Simulation summary

compound  symmetry  case  method  remark  result  experiment
Al1 As1 Se1 Si1  P3m1  -  rev-vdW-DF2  -  lowest optical phonon at the zone centre (negative if imaginary) 65.42 cm⁻¹  -
Ga2 Mg1 Sr1 Zn1  I$\bar{4}$m2  -  HISS  -  bulk modulus 49 GPa  -
cubic perovskite cesium calcium chloride  Pm$\bar{3}$m  -  DFT-PBEsol  -  volume 30.7 Å³ per atom  -
CuAl2-type Ta2Ni  I4/mcm  -  EAM (force field)  -  volume 15.4 Å³ per atom  volume = 15.55 Å³/atom (diffraction)
Ti4ZnInO2  P-6m2  -1.2% biaxial strain in the (10-10) plane  PET-OMAD-S (machine-learned potential)  -  energy relative to the unstrained cell 3.166 meV/atom; mean in-plane stress, positive in tension -3.057 GPa  -
Be4 Hg1 Se4 Te1  Imm2  -  DFT-PBEsol  -  electron effective mass 0.23 electron masses  -
3R-LaCuO$_{2}$  -  -2.4% isotropic strain within the (0001) plane  DFT-PBEsol  without LO-TO splitting  highest zone-center phonon 653 cm⁻¹  unstrained LaCuO2 (3-layer polytype, R-3m): highest zone-centre phonon = 652 cm⁻¹ (powder, Raman)
C1 Pb2  I$\bar{4}$m2  -  DFT-r2SCAN  -  volume 25.0 Å³ per atom  -
ordered In$_{0.6}$Al$_{0.4}$As$_{0.2}$Sb$_{0.8}$  R3m  -0.5% isotropic strain within the (0001) plane  DFT-PBEsol  without LO-TO splitting  highest zone-center phonon 346 cm⁻¹  -
Mg5 Ni1 O6  C2/m  -  rigid-ion Morse (force field)  without LO-TO splitting  highest zone-center phonon 695 cm⁻¹  -
Cu1 Ni1  I4$_{1}$/amd  at the lattice parameters of AuCu  MS1  -  density of states within about 0.2 eV of the Fermi level 0.739 states/eV per atom; mean Fermi velocity 3.629 10⁵ m/s; spin polarisation near the Fermi level -52.12 %; largest spin moment on one atom 0.900 μB  -
LiHgBr3  C2/m  +0.5% biaxial strain in the (001) plane  rVV10  -  volume 29.4 Å³ per atom  -
Br2 O2 Pb2 Zn1  C2/m  at the lattice parameters of Pb$_{2}$ZnO$_{2}$I$_{2}$  r2SCAN+rVV10  -  lowest optical phonon at the zone centre (negative if imaginary) 42.77 cm⁻¹  -
ordered Ga$_{0.25}$Al$_{0.75}$N  P3m1  at 15 GPa  DFT-r2SCAN  -  calculated smallest direct gap 4.391 eV  Ga0.25Al0.75N (alloy, wurtzite, P63mc): band gap = 5.25 eV (film, 300 K, deep-UV photoluminescence)
Cd1 O6 Pt1 Sn2  Cmmm  at 6 GPa  DFT-PBEsol  -  volume 12.2 Å³ per atom  -
Hf2S  P63/mmc  -1.5% biaxial strain in the (0001) plane  DFT-r2SCAN  without LO-TO splitting  highest zone-center phonon 320 cm⁻¹  -
Hf1 Pd2 Sr1  P4/mmm  -  PBEsol+DMFT  -  largest lasting moment of a d shell in the paramagnet 0.014 μB; largest instantaneous moment of a d shell 0.703 μB; mass enhancement of the quasiparticles 1.005  -
Al1 Ge1 Sr1 Zn2  Fmm2  -  vdW-DF3-opt2  -  density of states within about 0.4 eV of the Fermi level 0.245 states/eV per atom  -
ordered Sc$_{0.5}$Al$_{0.5}$N  R3m  -  LAK  -  calculated band gap 3.63 eV  -
Ba2SrCaS4  Cmmm  -  vdW-DF-C09  doubtful  hole mass (harmonic mean over directions) 0.494 m_e  -
Be1 Se1 Te4 Zn4  Imm2  -  DD-RSH-CAM  -  calculated smallest direct gap 2.672 eV  -
K2 Te2 Zn1  Ibam  -  DFT-PBEsol  without LO-TO splitting  highest zone-center phonon 189 cm⁻¹  -
Ba1 Si2 Zn2  P$\bar{3}$m1  -  DFT-PBEsol  -  resistivity times mean free path, ρλ (along c) 14.91 10⁻¹⁶ Ω m²  -
Mg4 S4 Se1 Te1 Zn2  Cm  -  TASK  -  calculated smallest direct gap 4.545 eV  -